First-principles data

* bixbyite indium sesquioxide (Ia-3): r2SCAN mean atomic volume 13.1 Å³/atom; vs experiment: volume = 12.94 Å³/atom (diffraction)
* TiW (Cmmm): PET-MAD-S 1.6 (machine-learned potential) lowest zone-centre optic mode frequency (negative when imaginary) 141.2 cm^-1
* Heusler Ni2MnSn (Fm-3m), -0.8% biaxial strain in the (111) plane: LDA density of states within about 0.2 eV of the Fermi energy 0.696 states/eV per atom, average electron speed at the Fermi level 4.022 10⁵ m/s, spin polarisation in the vicinity of the Fermi level -31.06 %, largest local spin magnetic moment μ_spin 3.185 μB, E_strained − E_unstrained 1.837 meV per atom, average in-plane normal stress (+ tensile, − compressive) -2.755 GPa
* GeSi3C4 (R3m): optB88-vdW (remark: doubtful: it relaxed to a cell whose proportions differ from the given one's by over 8%) ΔEf 0.59 eV atom⁻¹
* ordered Ge0.25Si0.75 (R3m), (0001) plane strained biaxially by -1.5%: PET-OMat-S (machine-learned potential) E_strained − E_unstrained 5.895 meV per atom, average in-plane normal stress (+ tensile, − compressive) -3.047 GPa
* Sn (elemental tin) (Pm-3m): PET-OMat-S (machine-learned potential) bulk modulus K 47 GPa; vs experiment: Sn (I41/amd): bulk modulus = 52 GPa (commercial purity)
* ordered Zr0.25Ti0.75O2 (P-4m2), (110) plane strained biaxially by -1.2%: HSE06 calculated E_gap 3.53 eV
* δ-zirconium(II) hydride: PBE mean atomic volume 9.2 Å³/atom; vs experiment: ZrH2 (I4/mmm): volume = 9.25 Å³/atom (diffraction)
* ordered Ge0.75Si0.25 (P-4m2): GFN1-xTB (tight binding) mean atomic volume 23.7 Å³/atom
* ordered Sc0.75In0.25N (C2/m), uniaxially strained by +1.5% along [001], zero transverse strain: PBE average nearest-neighbour interatomic distance 2.252 Å, min. N–1NN distance 2.206 Å, maximum first-shell bond length around nitrogen 2.354 Å
* Pb2B2O5 (P-1): PBEsol mh* (harmonic average over directions) 2.165 m₀
* In2Te3 (diindium tritelluride), sheet: PBE+D2 workfunction 5.28 eV